First-principles data

InGa3Al2Sb6 in C2 by r2SCANh -> calculated largest energy gap near the Fermi level 1.152 eV, calculated HOMO-LUMO energy gap ΔEHL 1.152 eV
K2AsHF6 in P1, V_{F}^{0} (site 4 of 6), 30 atoms/cell by DFT-r2SCAN -> calculated largest energy gap near the Fermi level 3.004 eV, calculated HOMO-LUMO energy gap ΔEHL 1.540 eV
Sb4O5Cl2 in P21/c, S substituting for Cl, 1 in 8 by r2SCAN+rVV10 -> calculated largest energy gap near the Fermi level 2.164 eV, calculated HOMO-LUMO energy gap ΔEHL 0.685 eV; vs measured: Sb4O5Cl2 (P21/c): optical gap 3.38 eV (from a Tauc plot that assumes a direct gap, at an unstated temperature, by diffuse reflectance, on a powder)
Ca2Rh3AgO8 in R3m by DFT-HSE06 -> calculated largest energy gap near the Fermi level 1.747 eV, calculated HOMO-LUMO energy gap ΔEHL 0.502 eV
La4LuScO9 in Cm, F substituting for O (site 7 of 9), 1 in 18 by DFT-HSE06 -> calculated largest energy gap near the Fermi level 4.078 eV, calculated HOMO-LUMO energy gap ΔEHL 0.914 eV, total spin moment ms of the cell 1 μB, largest local spin magnetic moment μ_spin 0.234 μB
Mg6NiO8 in Fm-3m, V_{O}^{0} (6-fold site), 60 atoms/cell by r2SCAN+rVV10 -> calculated largest energy gap near the Fermi level 1.498 eV, calculated HOMO-LUMO energy gap ΔEHL 0.000 eV
KNa2SbCl6 in R3 by HISS -> calculated largest energy gap near the Fermi level 4.963 eV, calculated HOMO-LUMO energy gap ΔEHL 4.963 eV
CsLiCdO2 in C2/m by mTASK -> calculated largest energy gap near the Fermi level 3.396 eV, calculated HOMO-LUMO energy gap ΔEHL 3.396 eV